Simulation summary

compound & symmetry & case & theory & remark & result & experiment \\
\hline
Nb2Co8NiAl & P3m1 & - & SevenNet-0 (machine-learned potential) & - & elastic constant C$_{44}$ 9.10 GPa; polycrystalline Poisson's ratio ν (Hill average) 0.431 & - \\
BaZrO3 & R-3 & on the lattice of SrZrO3 & PET-OMat-S (machine-learned potential) & - & elastic constant C$_{44}$ 37.31 GPa; polycrystalline Poisson's ratio ν (Hill average) 0.341; longitudinal sound speed in the polycrystalline material 5.770 km s⁻¹; v$_t$ (polycrystal) 2.837 km s⁻¹; Debye temperature from elastic constants 382.0 K & unstrained BaZrO3 (Pm-3m): Poisson's ratio = 0.31, Debye temperature = 544 K (from elastic constants, ultrasonic pulse echo) \\
FePtAl$_2$ & P4/mmm, tetragonal & - & SevenNet-0 (machine-learned potential) & - & elastic constant C$_{44}$ 85.17 GPa; polycrystalline Poisson's ratio ν (Hill average) 0.375; longitudinal sound speed in the polycrystalline material 5.129 km s⁻¹; v$_t$ (polycrystal) 2.297 km s⁻¹; Debye temperature from elastic constants 328.3 K & - \\
MnCoF$_6$ & R$\bar{3}$, rhombohedral & - & r2SCAN & not the ground state & elastic constant C$_{44}$ 55.87 GPa; highest spin magnetic moment among all atomic sites 2.667 Bohr magnetons; polycrystalline Poisson's ratio ν (Hill average) 0.113; longitudinal sound speed in the polycrystalline material 4.491 km s⁻¹; v$_t$ (polycrystal) 2.967 km s⁻¹; Debye temperature from elastic constants 424.3 K & - \\
CsK$_5$Sb$_2$ & P3m1, trigonal & - & PET-OMAD-S (machine-learned potential) & - & elastic constant C$_{44}$ 5.72 GPa; polycrystalline Poisson's ratio ν (Hill average) 0.261; longitudinal sound speed in the polycrystalline material 2.747 km s⁻¹; v$_t$ (polycrystal) 1.562 km s⁻¹; Debye temperature from elastic constants 147.0 K & - \\
GdSnO & P4/nmm, tetragonal & - & MACE-MPA-0 (machine-learned potential) & - & elastic constant C$_{44}$ 18.21 GPa; polycrystalline Poisson's ratio ν (Hill average) 0.324; longitudinal sound speed in the polycrystalline material 3.865 km s⁻¹; v$_t$ (polycrystal) 1.972 km s⁻¹; Debye temperature from elastic constants 236.9 K & - \\
Ba$_2$AlAgO$_4$ & P4/mmm, tetragonal & - & SevenNet-0 (machine-learned potential) & - & elastic constant C$_{44}$ 25.07 GPa; polycrystalline Poisson's ratio ν (Hill average) 0.303; longitudinal sound speed in the polycrystalline material 4.568 km s⁻¹; v$_t$ (polycrystal) 2.427 km s⁻¹; Debye temperature from elastic constants 318.1 K & - \\
Ba$_2$Cl$_3$Br & P$\bar{3}$m1, trigonal & - & PBEsol & - & elastic constant C$_{44}$ 14.89 GPa & - \\
DyIrInGa$_4$ & P4/mmm, tetragonal & - & SevenNet-l3i5 (machine-learned potential) & - & elastic constant C$_{44}$ 24.45 GPa; polycrystalline Poisson's ratio ν (Hill average) 0.375; longitudinal sound speed in the polycrystalline material 3.776 km s⁻¹; v$_t$ (polycrystal) 1.687 km s⁻¹; Debye temperature from elastic constants 211.1 K & - \\
SrFeSn$_3$ & I4mm, tetragonal & - & PET-OMat-S (machine-learned potential) & - & elastic constant C$_{44}$ 14.92 GPa; polycrystalline Poisson's ratio ν (Hill average) 0.328; longitudinal sound speed in the polycrystalline material 3.579 km s⁻¹; v$_t$ (polycrystal) 1.812 km s⁻¹; Debye temperature from elastic constants 205.0 K & - \\
chalcopyrite MgGeAs$_2$ & - & at 0.5 GPa & PET-OMAD-S (machine-learned potential) & - & elastic constant C$_{44}$ 32.82 GPa; polycrystalline Poisson's ratio ν (Hill average) 0.312; longitudinal sound speed in the polycrystalline material 4.626 km s⁻¹; v$_t$ (polycrystal) 2.417 km s⁻¹; Debye temperature from elastic constants 277.5 K & - \\
Hg$_2$Cd$_3$Te$_5$ & R3m, rhombohedral & - & Stillinger-Weber (force field) & - & elastic constant C$_{44}$ 15.91 GPa; polycrystalline Poisson's ratio ν (Hill average) 0.318; longitudinal sound speed in the polycrystalline material 3.127 km s⁻¹; v$_t$ (polycrystal) 1.615 km s⁻¹; Debye temperature from elastic constants 166.4 K & - \\
Fe$_2$Pt$_3$Ni$_2$ & R3m, rhombohedral & - & MACE-MPA-0 (machine-learned potential) & - & elastic constant C$_{44}$ 61.80 GPa; polycrystalline Poisson's ratio ν (Hill average) 0.341; longitudinal sound speed in the polycrystalline material 4.686 km s⁻¹; v$_t$ (polycrystal) 2.301 km s⁻¹; Debye temperature from elastic constants 322.1 K & - \\
ZrTa$_2$Al$_4$ & I4/mmm, tetragonal & - & SevenNet-0 (machine-learned potential) & - & elastic constant C$_{44}$ 10.33 GPa; polycrystalline Poisson's ratio ν (Hill average) 0.420; longitudinal sound speed in the polycrystalline material 4.646 km s⁻¹; v$_t$ (polycrystal) 1.726 km s⁻¹; Debye temperature from elastic constants 222.4 K & - \\
Mg$_2$SnSiN$_4$ & I$\bar{4}$, tetragonal & - & MACE-MPA-0 (machine-learned potential) & - & elastic constant C$_{44}$ 113.9 GPa; polycrystalline Poisson's ratio ν (Hill average) 0.276; longitudinal sound speed in the polycrystalline material 7.585 km s⁻¹; v$_t$ (polycrystal) 4.219 km s⁻¹; Debye temperature from elastic constants 601.0 K & - \\
Zr2AuNiCu2In2 & P-4m2 & - & PET-OMat-S (machine-learned potential) & - & elastic constant C$_{44}$ 67.87 GPa; polycrystalline Poisson's ratio ν (Hill average) 0.336; longitudinal sound speed in the polycrystalline material 4.338 km s⁻¹; v$_t$ (polycrystal) 2.154 km s⁻¹; Debye temperature from elastic constants 278.7 K & - \\
Al$_4$B$_3$As$_7$ & R3m, rhombohedral & - & PET-OMAD-S (machine-learned potential) & - & elastic constant C$_{44}$ 42.81 GPa; polycrystalline Poisson's ratio ν (Hill average) 0.260; Vickers hardness predicted by an empirical model 7.145 GPa; longitudinal sound speed in the polycrystalline material 5.907 km s⁻¹; v$_t$ (polycrystal) 3.365 km s⁻¹; Debye temperature from elastic constants 418.3 K & - \\
Mn3Ni2 & P4/mmm & - & SevenNet-0 (machine-learned potential) & - & elastic constant C$_{44}$ 82.99 GPa; polycrystalline Poisson's ratio ν (Hill average) 0.378; longitudinal sound speed in the polycrystalline material 5.330 km s⁻¹; v$_t$ (polycrystal) 2.359 km s⁻¹; Debye temperature from elastic constants 349.2 K & - \\
Ga$_3$PAs$_2$ & I$\bar{4}$m2, tetragonal & on the lattice of In3PAs2 & r2SCAN & - & elastic constant C$_{44}$ 34.73 GPa; polycrystalline Poisson's ratio ν (Hill average) -0.023; longitudinal sound speed in the polycrystalline material 4.040 km s⁻¹; v$_t$ (polycrystal) 2.889 km s⁻¹; Debye temperature from elastic constants 308.2 K & - \\
Na$_2$Nb$_2$Se$_3$Te & P3m1, trigonal & - & MACE-MPA-0 (machine-learned potential) & - & elastic constant C$_{44}$ 29.67 GPa; polycrystalline Poisson's ratio ν (Hill average) 0.260; longitudinal sound speed in the polycrystalline material 4.538 km s⁻¹; v$_t$ (polycrystal) 2.586 km s⁻¹; Debye temperature from elastic constants 306.3 K & - \\
InGa$_5$P$_2$Sb$_4$ & P3m1, trigonal & - & MACE-MPA-0 (machine-learned potential) & - & elastic constant C$_{44}$ 21.72 GPa; polycrystalline Poisson's ratio ν (Hill average) 0.298; Vickers hardness predicted by an empirical model 3.728 GPa; longitudinal sound speed in the polycrystalline material 4.128 km s⁻¹; v$_t$ (polycrystal) 2.214 km s⁻¹; Debye temperature from elastic constants 242.9 K & - \\
Nb8Cu & I4/mmm & - & GFN1-xTB (tight binding) & - & elastic constant C$_{44}$ 42.25 GPa; polycrystalline Poisson's ratio ν (Hill average) 0.371; longitudinal sound speed in the polycrystalline material 3.949 km s⁻¹; v$_t$ (polycrystal) 1.790 km s⁻¹; Debye temperature from elastic constants 227.4 K & - \\
Ru3Mo4 & I4/mmm & - & MACE-MPA-0 (machine-learned potential) & doubtful: it relaxed to a cell whose proportions differ from the given one's by over 8% & elastic constant C$_{44}$ 55.37 GPa; polycrystalline Poisson's ratio ν (Hill average) 0.439; longitudinal sound speed in the polycrystalline material 5.345 km s⁻¹; v$_t$ (polycrystal) 1.767 km s⁻¹; Debye temperature from elastic constants 243.0 K & - \\
TiTa$_3$Co$_8$ & P3m1, trigonal & - & PET-OMat-S (machine-learned potential) & - & elastic constant C$_{44}$ 69.75 GPa; polycrystalline Poisson's ratio ν (Hill average) 0.300; longitudinal sound speed in the polycrystalline material 5.283 km s⁻¹; v$_t$ (polycrystal) 2.826 km s⁻¹; Debye temperature from elastic constants 404.7 K & - \\
Ga$_4$SbBi$_3$ & R3m, rhombohedral & - & PET-MAD-S 1.6 (machine-learned potential) & - & elastic constant C$_{44}$ 21.92 GPa; polycrystalline Poisson's ratio ν (Hill average) 0.258; longitudinal sound speed in the polycrystalline material 3.367 km s⁻¹; v$_t$ (polycrystal) 1.923 km s⁻¹; Debye temperature from elastic constants 201.8 K & - \\
CoNiAg & P3m1, trigonal & - & SevenNet-0 (machine-learned potential) & - & elastic constant C$_{44}$ 34.79 GPa; polycrystalline Poisson's ratio ν (Hill average) 0.354; longitudinal sound speed in the polycrystalline material 4.581 km s⁻¹; v$_t$ (polycrystal) 2.176 km s⁻¹; Debye temperature from elastic constants 307.7 K & - \\
VN & I4$_1$md, tetragonal & - & GAM & - & elastic constant C$_{44}$ 238.7 GPa; polycrystalline Poisson's ratio ν (Hill average) 0.171; longitudinal sound speed in the polycrystalline material 10.27 km s⁻¹; v$_t$ (polycrystal) 6.465 km s⁻¹; Debye temperature from elastic constants 1033 K & VN (Fm-3m): Poisson's ratio = 0.256 (film, VRH average of measured elastic constants); VN (NaCl type, Fm-3m): Debye temperature = 527 K (298 K, diffraction, X-ray Debye-Waller factors) \\
Ca$_4$N$_2$BrI & R$\bar{3}$m, rhombohedral & - & PET-MAD-S 1.6 (machine-learned potential) & - & elastic constant C$_{44}$ 33.17 GPa; polycrystalline Poisson's ratio ν (Hill average) 0.214; longitudinal sound speed in the polycrystalline material 5.317 km s⁻¹; v$_t$ (polycrystal) 3.206 km s⁻¹; Debye temperature from elastic constants 379.2 K & - \\
Sc$_2$MnNi & P4/mmm, tetragonal & - & PET-OMat-S (machine-learned potential) & - & elastic constant C$_{44}$ 52.44 GPa; polycrystalline Poisson's ratio ν (Hill average) 0.276; longitudinal sound speed in the polycrystalline material 5.084 km s⁻¹; v$_t$ (polycrystal) 2.828 km s⁻¹; Debye temperature from elastic constants 368.6 K & - \\
Co3CuN & Pm-3m & - & PBEsol & - & elastic constant C$_{44}$ 78.95 GPa; highest spin magnetic moment among all atomic sites 1.263 Bohr magnetons; polycrystalline Poisson's ratio ν (Hill average) 0.306; longitudinal sound speed in the polycrystalline material 6.620 km s⁻¹; v$_t$ (polycrystal) 3.501 km s⁻¹; Debye temperature from elastic constants 541.4 K & - \\
RhCo$_3$Ni$_2$Ga$_6$ & I4/mmm, tetragonal & - & MACE-MPA-0 (machine-learned potential) & - & elastic constant C$_{44}$ 80.26 GPa; polycrystalline Poisson's ratio ν (Hill average) 0.365; longitudinal sound speed in the polycrystalline material 5.069 km s⁻¹; v$_t$ (polycrystal) 2.339 km s⁻¹; Debye temperature from elastic constants 337.7 K & - \\
Cd$_5$HgS$_4$Se$_2$ & P3m1, trigonal & - & SevenNet-0 (machine-learned potential) & - & elastic constant C$_{44}$ 12.10 GPa; polycrystalline Poisson's ratio ν (Hill average) 0.368; longitudinal sound speed in the polycrystalline material 3.548 km s⁻¹; v$_t$ (polycrystal) 1.620 km s⁻¹; Debye temperature from elastic constants 179.8 K & - \\